First-principles data

| compound | space group | system | method | calculated smallest direct gap [eV] | experiment |
|---|---|---|---|---|---|
| AgBiSeCl2 | Cmcm | - | rev-vdW-DF2 | 1.093 | - |
| anatase-type SnO2 | I41/amd | - | DFT (PBE) | 1.606 | SnO2 (P42/mnm): band gap = 3.5 eV (n-type electrode) |
| Sc₃YIn₂Ga₃N₉ | P31m | - | DFT (LDA) | 1.942 | - |
| Li2ZrWO6 | R3 | -4.5% biaxial strain in the (0001) plane | GW (G₀W₀@PBEsol) | 4.687 | - |
| ferroelectric orthorhombic zirconium oxide | - | (100) biaxial strain, ε∥ = +3%, ε⊥ = 0 | PBEsol+D3(BJ) | 3.819 | unstrained ZrO2 (monoclinic, P21/c): smallest direct gap = 5.3 eV (electron energy loss spectroscopy) |
| La₃Al₃N₂O₆ | Cm | - | revPBE | 2.704 | - |
| GaIn₂BN₄ | Cm | - | GW (G₀W₀@PBE) | 0.862 | - |
| tetragonal zirconium oxide sulfide | - | -2.4% equibiaxial strain in (110) | hybrid DFT (HSE06) | 1.616 | - |
| ordered K₀.₅Li₀.₅NbO₃ | C2 | +0.8% equibiaxial strain in (001) | HSE06@PBE | 5.625 | - |
| Mg₆N₂PSb | P4/mmm | -3.6% [110] uniaxial strain | HSE06@PBE | 1.761 | - |
| ordered Ga₀.₈₇₅Al₀.₁₂₅P | P3m1 | -2% equibiaxial strain in (0001) | DFT (PBEsol) | 1.683 | - |
| ordered Ge₀.₂₅Si₀.₇₅O₂ | P-4 | - | GLLB-SC | 9.024 | - |
| Ba₈As₄OH₂ | I4/mmm | - | BLYP | 0.652 | - |
| SnBiSbTe4 | - | sheet, -1% biaxial strain in its plane | HSE06@PBE | 1.017 | - |
| ordered Al₀.₇₅Ga₀.₂₅Sb | P-43m | -1% equibiaxial strain in (001) | PBE+D3(BJ) | 0.711 | - |
| ordered HfGe₀.₅Si₀.₅O₄ | I-4 | - | HSE06@PBE | 6.753 | - |
| NaLaHfSnO₆ | I-4 | +1.6% [110] uniaxial strain | PBE0@PBE | 6.841 | - |
| ordered Mg₀.₂₅Zn₀.₇₅O | Amm2 | -0.8% [010] uniaxial strain | HSE06@PBE | 2.978 | Mg0.25Zn0.75O (alloy, wurtzite, P63mc): band gap = 3.8 eV (film, 300 K, optical absorption) |
| cubic antiperovskite Na₃OCl | - | +2% equibiaxial strain in (111) | DFT (PBEsol) | 1.956 | - |
| KAgBrI | R3m | at 1.5 GPa | DFT (PBE) | 2.298 | - |
| spinel MgY₂S₄ | - | - | DFT (PBEsol) | 1.685 | - |
| Sc₂Ti₂Se₇ | C2/m | - | revTPSS | 0.349 | - |
| LiNbS₃ | R3c | - | DFT (PBE) | 1.003 | - |
| cubic trilithium bismuthide | - | - | DFT (r2SCAN) | 1.564 | - |